Computed values

Task: estimate the CAM-B3LYP result for MgZn2O3 (space group P31m, #157).
Answer: theoretical band gap 6.39 eV
When MgZn2O3 (alloy, P63mc) is measured, the band gap is 3.99 eV (film, optical transmission).

Task: estimate the HSE06 result for In2Ge2Ga2Te3Se3 (space group Amm2, #38).
Answer: theoretical band gap 0.00 eV

Q: What does M06-SX give for SnSi3 (space group P-6m2)?
A: The theoretical band gap is 0.00 eV.

Q: What does HSE06 give for BaBe2P2 (space group I4/mmm)?
A: The theoretical band gap is 0.87 eV.

Task: estimate the PBEsol+DMFT result for Y3Co2Ga (space group P4/mmm, #123) (under biaxial strain of -0.75% in the (001) plane).
Answer: theoretical band gap 0.00 eV

Q: What does ωB97X give for dipotassium monoxide (space group P42/mnm, #136)?
A: The theoretical band gap is 6.24 eV.

Q: What does sX-LDA give for Al4P2AsSb (space group P-4m2, #115)?
A: The theoretical band gap is 1.03 eV.

Task: estimate the HSE06 result for HfPdGe (space group F-43m, #216).
Answer: theoretical band gap 0.84 eV

Task: estimate the WC result for YZn5 (space group F-43m, #216).
Answer: theoretical band gap 0.00 eV

Q: What does HSE06 give for TiPtCoAl (space group F-43m, #216) (remark: not the ground state)?
A: The theoretical band gap is 0.00 eV.

Task: estimate the LDA result for TiMo2Ru3 (space group P4/mmm, #123) (fixed TiTa2Ru3 cell).
Answer: theoretical band gap 0.00 eV

Q: What does HSE06 give for AgHgPTe4 (space group Pc)?
A: The theoretical band gap is 1.14 eV.

Task: estimate the r2SCAN result for TiZr3Nb2N6 (space group P-6m2, #187).
Answer: theoretical band gap 0.00 eV

Q: What does DD-r2SCANH give for AsS2 (space group P21)?
A: The theoretical band gap is 2.17 eV.

Task: estimate the LDA (VWN) result for NaLiV2S4 (space group P-3m1, #164).
Answer: theoretical band gap 0.47 eV

Q: What does HSE06 give for MgTeO4 (space group I-4, #82) (fixed MgSeO4 cell)?
A: The theoretical band gap is 5.10 eV.